Relaxed structures from a DFT study of Si on Se's site in Sb2Se3 (Pnma)

They can include metastable forms and reference structures, such as a clean host or a free molecule. Learned potentials proposed many of the starting structures, and made any amorphous part.

A periodic cell (Sb48Se71Si, charge +3, atomic moments summing to 0.6 μB), relaxed in r2SCAN+rVV10:
120
Lattice="0 11.9659 11.609 0 11.9659 -11.609 -12.0115 0 11.609" pbc="T T T"
Sb -0.02 12.934 -10.134
Se -0.52 10.992 -7.242
Se -0.481 14.871 -7.224
Sb -1.756 8.982 -5.385
Sb -1.668 12.931 -5.37
Sb -6.313 10.976 -3.893
Se -2.505 7.015 -3.569
Se -2.501 10.936 -3.565
Se -2.478 14.951 -3.561
Se -8.527 10.981 -2.324
Sb -0.323 3.06 -2.231
Sb -0.337 10.929 -1.982
Sb -0.289 14.948 -2.006
Sb -0.369 6.948 -1.913
Sb -0.365 18.957 -1.937
Se -5.323 12.99 -1.562
Se -5.342 8.988 -1.494
Se -1.516 4.939 -0.657
Se -1.486 12.957 -0.684
Se -1.526 20.953 -0.658
Sb -7.779 9.003 -0.623
Se -1.55 8.954 -0.579
Sb -7.725 13.034 -0.55
Se -1.526 16.938 -0.625
Sb -4.228 15.115 0.235
Sb -4.24 6.951 0.444
Sb -4.17 11.007 0.401
Sb -4.24 19.043 0.448
Se -10.391 11.031 0.767
Se -6.613 15.084 1.331
Se -6.539 11.076 1.526
Se -6.586 7.063 1.657
Se -3.273 13.054 2.081
Se -3.453 4.945 2.235
Se -3.501 17.019 2.187
Se -3.482 20.996 2.22
Se -3.431 9.106 2.319
Sb -5.594 13.226 3.26
Sb -5.732 8.878 3.526
Se -9.485 8.924 3.58
Se -9.47 16.939 3.604
Sb -5.63 4.95 3.817
Sb -5.666 17.121 3.777
Sb -5.645 21.019 3.8
Se -0.659 10.953 4.242
Se -0.629 6.965 4.29
Se -0.672 14.962 4.283
Se -0.648 18.909 4.281
Se -8.341 12.884 4.485
Se -4.506 15.148 5.045
Se -4.53 6.977 5.109
Se -4.427 2.96 5.192
Sb -10.238 6.889 5.236
Se -4.456 19.042 5.16
Se -4.439 22.977 5.164
Sb -10.221 18.993 5.252
Se -4.971 11.671 5.363
Sb -10.276 10.727 5.618
Sb -10.25 15.124 5.66
Sb -1.781 12.941 6.14
Sb -1.748 4.914 6.219
Sb -1.779 8.873 6.199
Si -6.902 12.682 6.23
Sb -1.762 16.979 6.208
Se -7.544 0.981 6.4
Se -7.556 4.948 6.367
Se -7.603 8.931 6.414
Se -7.524 16.985 6.371
Se -7.531 20.957 6.385
Se -11.413 4.955 7.334
Se -11.368 8.882 7.296
Se -11.361 17.003 7.307
Se -11.327 12.927 7.403
Sb -6.157 14.979 7.487
Sb -6.326 2.978 7.719
Sb -6.392 6.934 7.693
Sb -6.315 18.989 7.709
Se -2.512 6.914 8.014
Sb -6.595 10.769 8.025
Se -2.572 10.956 7.997
Se -2.555 14.922 8.008
Se -8.412 14.957 9.204
Se -8.549 2.999 9.274
Se -8.565 7.003 9.297
Se -8.533 18.98 9.271
Sb -0.351 10.874 9.389
Se -8.737 10.994 9.421
Se -5.378 5.043 10.018
Se -5.42 8.947 10.13
Se -5.39 12.963 10.059
Se -5.308 17.076 10.194
Se -1.537 12.941 10.858
Sb -7.802 5.052 11.003
Sb -7.779 16.863 10.987
Sb -7.752 13.008 11.161
Sb -7.772 8.938 11.265
Sb -4.299 11.024 11.956
Sb -4.267 14.964 12.033
Se -10.494 6.905 12.248
Se -10.493 10.948 12.246
Se -10.45 14.953 12.192
Se -10.481 18.982 12.218
Se -10.387 2.871 12.387
Se -6.672 7.016 13.044
Se -6.684 10.995 13.038
Se -6.673 14.978 13.039
Sb -11.678 12.967 13.545
Sb -11.68 16.956 13.504
Sb -11.638 4.9 13.648
Sb -11.702 8.944 13.551
Sb -11.658 20.974 13.605
Se -3.516 12.963 13.818
Se -9.48 8.983 15.096
Se -9.498 12.966 15.127
Se -9.481 16.904 15.083
Sb -5.655 12.993 15.437
Sb -10.288 10.977 16.894
Sb -10.289 14.939 16.907
Se -11.431 8.979 18.896
Se -11.425 12.946 18.867

A periodic cell (Sb48Se71Si, charge -2), relaxed in r2SCAN+rVV10:
120
Lattice="0 11.9659 11.609 0 11.9659 -11.609 -12.0115 0 11.609" pbc="T T T"
Se -0.632 10.973 -7.318
Se -0.625 14.94 -7.308
Sb -1.741 12.963 -5.47
Sb -1.749 9.005 -5.391
Sb -6.4 10.952 -3.783
Se -2.546 6.998 -3.57
Se -2.508 10.98 -3.592
Se -2.507 14.936 -3.595
Se -8.572 10.963 -2.241
Sb -0.392 2.99 -2.006
Sb -0.376 6.974 -1.997
Sb -0.349 10.948 -1.999
Sb -0.346 14.957 -2.004
Sb -0.377 18.926 -2.008
Se -5.413 8.938 -1.548
Se -5.392 12.964 -1.525
Se -1.559 8.988 -0.651
Se -1.521 12.956 -0.666
Se -1.558 16.922 -0.654
Se -1.568 4.992 -0.644
Se -1.566 20.921 -0.646
Sb -7.735 9.02 -0.398
Sb -7.746 12.963 -0.43
Sb -4.306 6.965 0.401
Sb -4.312 18.978 0.386
Sb -4.213 11.051 0.545
Sb -4.215 14.89 0.546
Se -10.528 10.975 0.619
Se -6.652 7.021 1.532
Se -6.676 10.97 1.454
Se -6.679 14.961 1.453
Sb -11.743 12.967 1.974
Se -3.459 12.969 2.247
Se -3.49 20.922 2.243
Se -3.485 5.013 2.252
Se -3.466 9.027 2.277
Se -3.467 16.913 2.27
Se -9.494 8.967 3.53
Se -9.538 12.951 3.512
Se -9.481 16.943 3.54
Sb -5.647 5.013 3.805
Sb -5.65 9.001 3.799
Sb -5.644 16.945 3.801
Sb -5.648 20.928 3.8
Se -0.646 6.973 4.294
Se -0.667 10.961 4.302
Sb -6.071 12.974 4.252
Se -0.67 14.955 4.3
Se -0.652 18.94 4.289
Se -4.499 3.011 5.19
Se -4.489 7.014 5.179
Se -4.52 11.019 5.19
Se -4.513 14.925 5.191
Se -4.484 18.926 5.177
Se -4.499 22.918 5.189
Sb -10.277 7.002 5.342
Sb -10.27 18.898 5.344
Sb -10.204 11.02 5.39
Sb -10.181 14.845 5.414
Sb -1.743 4.941 6.209
Sb -1.768 12.958 6.236
Sb -1.776 8.948 6.26
Sb -1.773 16.966 6.254
Se -7.568 0.996 6.445
Se -7.575 5.007 6.449
Se -7.614 8.985 6.388
Si -7.741 12.982 6.355
Se -7.605 16.947 6.39
Se -7.572 20.917 6.449
Se -11.349 12.953 7.223
Se -11.401 4.989 7.299
Se -11.374 8.975 7.27
Se -11.374 16.939 7.274
Sb -6.486 11.041 7.656
Sb -6.465 14.897 7.665
Sb -6.399 3 7.826
Sb -6.431 6.998 7.815
Sb -6.425 18.926 7.816
Se -2.549 6.954 8.038
Se -2.569 10.961 8.043
Se -2.563 14.957 8.042
Se -8.57 2.995 9.368
Se -8.585 7.024 9.37
Se -8.57 10.983 9.384
Se -8.559 14.951 9.385
Se -8.581 18.901 9.371
Sb -0.395 10.951 9.598
Se -5.416 5.025 10.057
Se -5.38 8.971 10.184
Se -5.378 12.968 10.172
Se -5.375 16.966 10.197
Se -1.583 12.96 10.953
Sb -7.734 4.936 11.216
Sb -7.797 8.972 11.16
Sb -7.773 12.962 11.181
Sb -7.795 16.949 11.165
Sb -4.301 10.989 12.055
Sb -4.298 14.953 12.058
Se -10.522 2.982 12.229
Se -10.514 6.983 12.225
Se -10.524 10.971 12.238
Se -10.523 14.948 12.236
Se -10.513 18.94 12.226
Se -6.656 6.946 13.131
Se -6.662 10.971 13.148
Se -6.66 14.959 13.152
Sb -11.656 4.982 13.626
Sb -11.681 8.97 13.599
Sb -11.742 12.962 13.585
Sb -11.682 16.957 13.595
Sb -11.674 20.944 13.609
Se -3.496 12.965 13.88
Se -9.537 12.959 15.149
Se -9.505 8.981 15.153
Se -9.508 16.933 15.152
Sb -5.668 12.969 15.432
Sb -10.292 10.966 16.956
Sb -10.296 14.944 16.957
Se -11.403 8.964 18.913
Se -11.399 12.958 18.911

A periodic cell (Sb48Se71Si), relaxed in r2SCAN+rVV10:
120
Lattice="0 11.9659 11.609 0 11.9659 -11.609 -12.0115 0 11.609" pbc="T T T"
Se -0.651 10.984 -7.318
Se -0.647 14.967 -7.348
Sb -1.77 12.946 -5.494
Sb -1.729 9.011 -5.387
Sb -6.349 10.904 -3.838
Se -2.548 6.979 -3.574
Se -2.532 10.99 -3.601
Se -2.549 14.942 -3.599
Se -8.548 10.903 -2.278
Sb -0.36 6.987 -2.057
Sb -0.393 2.989 -2.018
Sb -0.36 10.974 -2.017
Sb -0.421 14.956 -1.984
Sb -0.38 18.936 -1.985
Se -5.367 8.931 -1.506
Se -5.381 12.929 -1.533
Se -5.379 16.89 -1.508
Se -1.529 8.992 -0.666
Se -1.535 4.994 -0.647
Se -1.574 12.957 -0.634
Se -1.579 16.939 -0.627
Se -1.559 20.923 -0.634
Sb -7.772 8.917 -0.504
Sb -7.761 12.906 -0.489
Sb -4.222 6.865 0.41
Sb -4.256 10.909 0.369
Sb -4.304 15.016 0.424
Sb -4.256 18.983 0.383
Se -10.475 10.962 0.619
Se -6.633 10.942 1.462
Se -6.679 14.91 1.503
Se -6.579 6.993 1.552
Sb -11.652 12.949 1.987
Se -3.453 4.95 2.246
Se -3.441 8.99 2.226
Se -3.505 12.945 2.228
Se -3.584 16.94 2.275
Se -3.504 20.878 2.253
Sb -5.739 12.949 3.545
Se -9.492 16.961 3.538
Se -9.456 8.978 3.552
Se -9.465 12.977 3.574
Sb -5.647 4.934 3.746
Sb -5.633 8.873 3.677
Sb -5.685 20.912 3.814
Sb -5.723 16.9 3.91
Se -0.653 6.985 4.282
Se -0.652 10.953 4.298
Se -0.66 14.951 4.28
Se -0.644 18.952 4.288
Se -4.47 6.952 5.148
Se -4.49 10.977 5.074
Se -4.5 2.943 5.164
Se -4.665 14.861 5.2
Se -4.507 18.887 5.211
Se -4.51 22.867 5.176
Sb -10.266 7.015 5.321
Sb -10.287 18.945 5.343
Sb -10.204 11.109 5.428
Sb -10.282 14.989 5.368
Sb -1.769 4.975 6.23
Sb -1.749 8.95 6.222
Sb -1.76 12.952 6.235
Sb -1.771 16.956 6.243
Se -7.56 0.933 6.424
Se -7.557 4.935 6.401
Se -7.568 8.858 6.38
Se -7.56 20.861 6.445
Se -7.618 16.866 6.452
Si -7.958 12.579 6.923
Se -11.411 12.985 7.216
Se -11.402 4.978 7.296
Se -11.379 8.982 7.318
Sb -6.057 10.823 7.3
Se -11.389 16.95 7.271
Sb -6.342 2.927 7.724
Sb -6.326 6.912 7.67
Sb -6.482 14.757 7.755
Sb -6.38 18.845 7.758
Se -2.543 6.962 8.039
Se -2.53 10.967 8.037
Se -2.568 14.948 8.037
Se -8.624 11.443 8.955
Se -8.558 2.925 9.277
Se -8.496 6.938 9.32
Se -8.562 15.051 9.442
Se -8.546 18.887 9.372
Sb -0.377 10.959 9.615
Se -5.359 12.946 10.148
Se -5.306 8.937 10.162
Se -5.347 16.934 10.203
Sb -7.825 4.918 11.002
Sb -7.811 12.96 11.031
Se -1.545 12.952 10.984
Sb -7.734 16.944 11.245
Sb -7.637 8.828 11.271
Sb -4.273 14.868 12.023
Sb -4.273 10.948 12.057
Se -10.48 2.98 12.226
Se -10.461 6.989 12.196
Se -10.453 10.975 12.184
Se -10.505 14.961 12.234
Se -10.511 18.938 12.225
Se -6.719 6.981 12.991
Se -6.649 10.911 13.128
Se -6.629 14.93 13.154
Sb -11.645 4.992 13.562
Sb -11.632 8.985 13.552
Sb -11.649 12.947 13.563
Sb -11.685 16.954 13.606
Sb -11.628 20.947 13.638
Se -3.481 12.916 13.88
Se -9.481 8.98 15.148
Se -9.5 16.95 15.147
Se -9.491 12.954 15.152
Sb -5.673 12.92 15.389
Sb -10.301 14.954 16.949
Sb -10.286 10.966 16.958
Se -11.387 8.962 18.906
Se -11.391 12.956 18.897

A periodic cell (Sb48Se71Si, charge +4), relaxed in r2SCAN+rVV10:
120
Lattice="0 11.9659 11.609 0 11.9659 -11.609 -12.0115 0 11.609" pbc="T T T"
Sb -0.004 12.983 -10.099
Se -0.428 11.052 -7.21
Se -0.444 14.93 -7.194
Sb -1.688 9.047 -5.383
Sb -1.624 12.987 -5.346
Sb -6.28 10.912 -3.869
Se -2.468 7.071 -3.578
Se -2.455 10.958 -3.555
Se -2.498 14.967 -3.546
Se -8.528 10.898 -2.327
Sb -0.361 3.077 -2.205
Sb -0.284 10.971 -1.975
Sb -0.323 14.997 -1.989
Sb -0.353 6.969 -1.887
Sb -0.414 18.989 -1.924
Se -5.343 8.886 -1.471
Se -5.302 12.891 -1.526
Se -5.36 16.874 -1.481
Se -1.466 12.962 -0.672
Se -1.528 4.987 -0.63
Sb -7.803 8.908 -0.637
Se -1.525 8.987 -0.576
Sb -7.733 12.911 -0.555
Se -1.566 16.967 -0.586
Se -1.533 21.011 -0.596
Sb -4.145 10.86 0.337
Sb -4.206 14.971 0.281
Sb -4.259 18.852 0.517
Sb -4.183 6.878 0.562
Se -10.373 11.085 0.787
Se -6.565 10.867 1.433
Se -6.594 14.919 1.397
Se -6.558 7.004 1.748
Se -3.265 12.893 2.078
Se -3.439 4.853 2.301
Se -3.591 16.917 2.282
Se -3.509 20.918 2.261
Se -3.401 9.034 2.365
Sb -5.689 12.898 3.038
Sb -5.682 8.74 3.611
Se -9.419 8.957 3.617
Se -9.477 17.029 3.65
Sb -5.662 4.824 3.826
Sb -5.833 17.052 3.844
Sb -5.682 20.946 3.872
Se -0.661 7.021 4.32
Se -0.686 10.982 4.263
Se -0.7 14.973 4.262
Se -0.598 18.944 4.296
Se -8.32 13.376 4.448
Se -4.75 14.946 4.979
Se -4.522 6.837 5.148
Se -4.432 2.837 5.195
Sb -10.183 6.909 5.247
Se -4.483 18.955 5.16
Se -4.436 22.88 5.211
Sb -10.266 19.052 5.318
Sb -10.202 10.794 5.669
Se -5.263 11.759 5.72
Sb -10.201 15.224 5.689
Si -6.562 13.634 5.876
Sb -1.798 8.931 6.234
Sb -1.824 12.977 6.175
Sb -1.743 17.047 6.216
Sb -1.742 4.975 6.262
Se -7.544 0.897 6.42
Se -7.578 4.813 6.367
Se -7.515 17.001 6.439
Se -7.536 20.92 6.413
Se -7.451 8.828 6.521
Se -11.41 4.975 7.328
Se -11.283 8.937 7.289
Se -11.292 12.976 7.437
Se -11.404 17.101 7.397
Sb -6.317 2.882 7.71
Sb -6.337 6.772 7.681
Sb -6.314 18.978 7.74
Se -2.591 11.008 8.048
Se -2.585 14.981 8.019
Sb -6.298 15.101 8.02
Se -2.568 6.974 8.053
Sb -6.237 10.587 8.182
Se -8.574 11.025 9.244
Se -8.541 2.886 9.282
Se -8.546 6.838 9.297
Se -8.526 18.887 9.311
Sb -0.368 10.908 9.448
Se -8.545 14.994 9.355
Se -5.401 12.959 10.031
Se -5.397 8.795 10.1
Se -5.341 17.059 10.354
Se -1.548 12.988 10.904
Sb -7.82 4.913 11.017
Sb -7.783 8.784 11.208
Sb -7.751 12.829 11.174
Sb -7.799 16.844 11.206
Sb -4.251 10.897 12.084
Sb -4.276 14.898 12.071
Se -10.455 10.97 12.228
Se -10.473 14.988 12.212
Se -10.482 19.007 12.247
Se -10.484 6.938 12.268
Se -10.388 2.927 12.405
Se -6.735 6.975 13.018
Se -6.709 10.901 12.993
Se -6.675 14.883 13.1
Sb -11.673 12.973 13.545
Sb -11.697 16.982 13.539
Sb -11.682 8.976 13.559
Sb -11.605 21.011 13.647
Sb -11.637 4.933 13.688
Se -3.524 12.86 13.861
Se -9.485 9.018 15.138
Se -9.494 12.972 15.137
Se -9.482 16.909 15.089
Sb -5.683 12.878 15.476
Sb -10.318 11.018 16.908
Sb -10.329 14.951 16.909
Se -11.463 9.029 18.949
Se -11.468 12.986 18.883

A periodic cell (Sb48Se71Si, charge -1, atomic moments summing to 0.5 μB), relaxed in r2SCAN+rVV10:
120
Lattice="0 11.9659 11.609 0 11.9659 -11.609 -12.0115 0 11.609" pbc="T T T"
Se -0.619 10.98 -7.314
Se -0.611 14.951 -7.307
Sb -1.733 8.999 -5.374
Sb -1.725 12.967 -5.421
Sb -6.373 10.97 -3.792
Se -2.528 7.002 -3.564
Se -2.513 10.985 -3.572
Se -2.512 14.946 -3.573
Se -8.549 10.972 -2.236
Sb -0.371 2.996 -2.003
Sb -0.36 6.988 -1.992
Sb -0.36 10.969 -1.975
Sb -0.356 14.952 -1.982
Sb -0.36 18.933 -2.001
Se -5.377 8.981 -1.488
Se -5.39 12.973 -1.494
Se -5.382 16.969 -1.494
Se -1.549 5.003 -0.644
Se -1.548 8.992 -0.635
Se -1.548 12.964 -0.619
Se -1.544 16.934 -0.639
Se -1.548 20.928 -0.644
Sb -7.748 8.969 -0.432
Sb -7.763 12.975 -0.438
Sb -4.281 6.951 0.412
Sb -4.282 19.015 0.401
Sb -4.268 10.996 0.503
Sb -4.271 14.965 0.5
Se -10.516 10.982 0.618
Se -6.644 7.001 1.523
Se -6.669 10.982 1.526
Se -6.673 14.971 1.522
Sb -11.724 12.973 1.983
Se -3.472 20.946 2.25
Se -3.466 5.01 2.257
Se -3.476 9.008 2.27
Se -3.513 12.98 2.28
Se -3.478 16.951 2.262
Se -9.48 8.979 3.534
Se -9.519 12.962 3.508
Se -9.471 16.947 3.539
Sb -5.633 4.997 3.804
Sb -5.655 8.97 3.786
Sb -5.653 16.995 3.784
Sb -5.636 20.965 3.798
Sb -5.786 12.982 3.89
Se -0.632 6.975 4.302
Se -0.641 10.967 4.309
Se -0.644 14.963 4.309
Se -0.638 18.954 4.299
Se -4.479 3.005 5.197
Se -4.476 6.998 5.188
Se -4.51 11.004 5.171
Se -4.508 14.959 5.168
Se -4.476 18.961 5.183
Se -4.479 22.944 5.194
Sb -10.265 7.007 5.351
Sb -10.211 11.013 5.368
Sb -10.196 14.885 5.378
Sb -10.258 18.914 5.351
Sb -1.727 4.962 6.231
Sb -1.752 8.963 6.25
Sb -1.757 12.966 6.249
Sb -1.752 16.969 6.244
Si -7.642 12.985 6.257
Se -7.551 5.003 6.447
Se -7.583 8.968 6.405
Se -7.575 16.982 6.404
Se -7.552 20.941 6.446
Se -7.55 1.006 6.455
Se -11.381 5.002 7.297
Se -11.358 8.994 7.284
Se -11.336 12.963 7.25
Se -11.358 16.937 7.291
Sb -6.398 11.047 7.611
Sb -6.38 14.907 7.614
Sb -6.371 3.003 7.818
Sb -6.375 7.003 7.767
Sb -6.372 18.941 7.767
Se -2.53 6.967 8.045
Se -2.55 10.964 8.042
Se -2.546 14.968 8.041
Se -8.525 11.008 9.323
Se -8.514 14.947 9.323
Se -8.552 3.004 9.369
Se -8.533 7.015 9.364
Se -8.529 18.934 9.367
Sb -0.375 10.964 9.605
Se -5.338 12.98 10.148
Se -5.342 8.979 10.166
Se -5.338 16.978 10.175
Se -1.568 12.968 10.946
Sb -7.754 12.974 11.114
Sb -7.752 5.009 11.174
Sb -7.746 9.017 11.152
Sb -7.745 16.928 11.153
Sb -4.274 11.006 12.034
Sb -4.272 14.959 12.041
Se -10.513 2.99 12.227
Se -10.487 6.989 12.23
Se -10.484 10.975 12.237
Se -10.482 14.958 12.235
Se -10.485 18.948 12.231
Se -6.648 6.987 13.118
Se -6.64 10.986 13.121
Se -6.638 14.967 13.127
Sb -11.651 4.992 13.612
Sb -11.654 8.981 13.606
Sb -11.665 12.969 13.598
Sb -11.653 16.959 13.599
Sb -11.661 20.949 13.6
Se -3.481 12.975 13.872
Se -9.481 8.98 15.163
Se -9.491 12.967 15.169
Se -9.483 16.95 15.162
Sb -5.645 12.979 15.424
Sb -10.272 10.967 16.972
Sb -10.275 14.963 16.972
Se -11.38 8.966 18.909
Se -11.383 12.967 18.911

A periodic cell (Sb24Se35Si), relaxed in r2SCAN+rVV10 with forces of up to 0.10 eV/Å left:
60
Lattice="0 0 -11.609 0 -11.9659 0 -12.0115 0 0" pbc="T T T"
Sb -4.208 -8.946 -11.189
Sb -4.271 -4.981 -11.095
Sb -4.264 -1.038 -11.113
Se -10.44 -9.006 -10.984
Se -10.46 -5.017 -10.968
Se -10.502 -1.041 -10.947
Se -6.607 -8.91 -10.152
Se -6.665 -5.018 -10.006
Se -6.654 -1 -10.029
Sb -11.653 -10.999 -9.582
Sb -11.626 -7.018 -9.624
Sb -11.671 -3.017 -9.584
Se -3.421 -10.982 -9.367
Se -3.424 -6.996 -9.306
Se -3.5 -2.925 -9.18
Se -9.46 -10.956 -8.074
Sb -5.73 -10.737 -8.091
Se -9.474 -3.004 -8.054
Se -9.465 -6.985 -8.049
Sb -5.603 -6.917 -7.754
Sb -5.767 -2.956 -7.797
Se -0.567 -8.97 -7.274
Se -0.607 -4.982 -7.277
Se -0.54 -0.983 -7.324
Se -4.424 -8.938 -6.497
Se -4.496 -4.921 -6.374
Sb -10.146 -0.965 -6.257
Se -4.953 -0.614 -6.252
Sb -10.194 -8.944 -6.237
Sb -10.236 -4.976 -6.213
Si -7.066 -11.438 -5.463
Sb -1.696 -6.969 -5.366
Sb -1.707 -2.984 -5.37
Sb -1.679 -10.955 -5.348
Se -7.481 -7.151 -5.186
Se -7.587 -3.173 -5.124
Se -11.313 -10.979 -4.287
Se -11.324 -6.977 -4.313
Se -11.339 -2.978 -4.331
Sb -6.136 -9.233 -4.032
Sb -6.309 -5.14 -3.914
Se -2.438 -8.971 -3.562
Se -2.456 -4.961 -3.568
Sb -6.49 -1.222 -3.623
Se -2.505 -0.983 -3.561
Se -8.397 -9.091 -2.391
Se -8.507 -5.034 -2.267
Se -8.644 -1.037 -2.143
Sb -0.28 -8.946 -1.959
Sb -0.371 -0.968 -1.958
Sb -0.313 -4.937 -1.95
Se -5.312 -11.026 -1.442
Se -5.255 -6.932 -1.424
Se -5.352 -3.089 -1.34
Se -1.526 -10.909 -0.63
Sb -7.719 -7.043 -0.593
Se -1.506 -6.941 -0.634
Se -1.557 -2.965 -0.602
Sb -7.732 -10.954 -0.478
Sb -7.758 -3.104 -0.362

A periodic cell (Sb24Se35Si), relaxed in r2SCAN+rVV10 with forces of up to 0.15 eV/Å left:
60
Lattice="0 0 -11.609 0 -11.9659 0 -12.0115 0 0" pbc="T T T"
Sb -4.246 -8.883 -11.209
Sb -4.254 -4.911 -11.181
Sb -4.247 -0.951 -11.205
Se -10.526 -5.076 -10.934
Se -10.467 -1.014 -10.897
Se -10.433 -9.144 -10.821
Sb -0.039 -11.052 -10.092
Se -6.602 -8.936 -10.084
Se -6.591 -0.923 -10.059
Se -6.586 -4.937 -10.022
Sb -11.698 -7.089 -9.576
Sb -11.725 -3.047 -9.628
Se -3.356 -10.915 -9.387
Se -3.427 -6.959 -9.325
Se -3.42 -2.903 -9.313
Se -9.524 -3.032 -8.077
Sb -5.58 -10.916 -7.994
Se -9.512 -7.055 -8.032
Sb -5.628 -6.899 -7.861
Sb -5.634 -2.948 -7.863
Se -8.688 -11.006 -7.314
Se -0.659 -5.028 -7.309
Se -0.587 -0.995 -7.266
Se -0.6 -9.041 -7.233
Se -4.547 -8.928 -6.415
Sb -10.243 -5.037 -6.374
Se -4.507 -4.923 -6.399
Se -4.596 -0.906 -6.393
Sb -10.254 -1.119 -6.111
Sb -10.241 -8.998 -6.025
Sb -1.759 -10.991 -5.488
Sb -1.777 -7.016 -5.398
Sb -1.786 -3 -5.368
Se -7.621 -6.931 -5.195
Se -7.638 -3.05 -5.21
Si -8.137 -10.926 -4.914
Se -11.372 -11.016 -4.342
Se -11.42 -6.983 -4.262
Se -11.428 -3.049 -4.248
Sb -6.386 -9.01 -4.111
Sb -6.477 -0.938 -4.102
Sb -6.38 -4.98 -3.883
Se -2.492 -9.022 -3.579
Se -2.519 -5.009 -3.557
Se -2.503 -1.014 -3.568
Se -8.494 -8.912 -2.235
Se -8.534 -4.947 -2.211
Se -8.536 -0.993 -2.212
Sb -0.289 -8.905 -2.138
Sb -0.285 -1.106 -2.133
Sb -0.37 -5.005 -1.948
Se -5.31 -10.922 -1.497
Se -5.318 -6.891 -1.418
Se -5.328 -2.967 -1.42
Se -1.526 -10.975 -0.75
Se -1.526 -7.028 -0.642
Se -1.517 -2.975 -0.629
Sb -7.707 -10.929 -0.505
Sb -7.733 -6.968 -0.461
Sb -7.734 -2.958 -0.456

A periodic cell (Sb24Se35Si, charge +2), relaxed in r2SCAN+rVV10:
60
Lattice="0 0 -11.609 0 -11.9659 0 -12.0115 0 0" pbc="T T T"
Sb -4.257 -8.725 -11.328
Sb -4.282 -0.842 -11.255
Sb -4.281 -4.786 -11.097
Se -10.416 -9.188 -10.855
Se -10.529 -5.116 -10.928
Se -10.492 -1.064 -10.898
Se -6.663 -8.746 -10.279
Sb -0.027 -11.081 -10.11
Se -6.645 -0.794 -10.11
Se -6.672 -4.804 -9.97
Sb -11.693 -7.138 -9.582
Sb -11.756 -3.085 -9.631
Se -3.364 -10.815 -9.5
Se -3.463 -6.863 -9.381
Se -3.51 -2.747 -9.265
Sb -5.669 -10.591 -8.322
Se -9.548 -3.06 -8.059
Se -9.508 -7.114 -8.017
Sb -5.818 -2.858 -7.979
Sb -5.638 -6.774 -7.822
Se -0.653 -5.079 -7.317
Se -0.559 -1.028 -7.275
Se -8.581 -11.068 -7.183
Se -0.503 -9.112 -7.194
Se -4.445 -8.766 -6.535
Se -4.567 -4.769 -6.458
Sb -10.241 -5.068 -6.368
Se -5.063 -0.355 -6.322
Sb -10.297 -1.234 -6.057
Sb -10.238 -8.9 -5.956
Si -7.034 -11.253 -5.444
Sb -1.732 -11.068 -5.418
Sb -1.763 -7.086 -5.405
Sb -1.783 -3.108 -5.384
Se -7.544 -6.95 -5.265
Se -7.658 -3.031 -5.217
Se -11.434 -3.134 -4.26
Se -11.414 -11.074 -4.208
Sb -6.168 -8.978 -4.194
Se -11.409 -6.992 -4.239
Sb -6.349 -4.959 -3.973
Sb -6.619 -1.143 -3.678
Se -2.48 -9.053 -3.568
Se -2.531 -5.068 -3.583
Se -2.574 -1.093 -3.582
Se -8.466 -8.931 -2.46
Se -8.574 -4.874 -2.331
Se -8.733 -0.929 -2.169
Sb -0.275 -8.944 -2.123
Sb -0.375 -1.145 -2.124
Sb -0.419 -5.027 -1.893
Se -5.339 -10.874 -1.587
Se -5.329 -6.736 -1.493
Se -5.414 -2.936 -1.409
Se -1.532 -11.006 -0.767
Sb -7.811 -6.934 -0.724
Se -1.544 -7.063 -0.617
Se -1.604 -3.034 -0.58
Sb -7.724 -10.787 -0.542
Sb -7.818 -2.972 -0.445
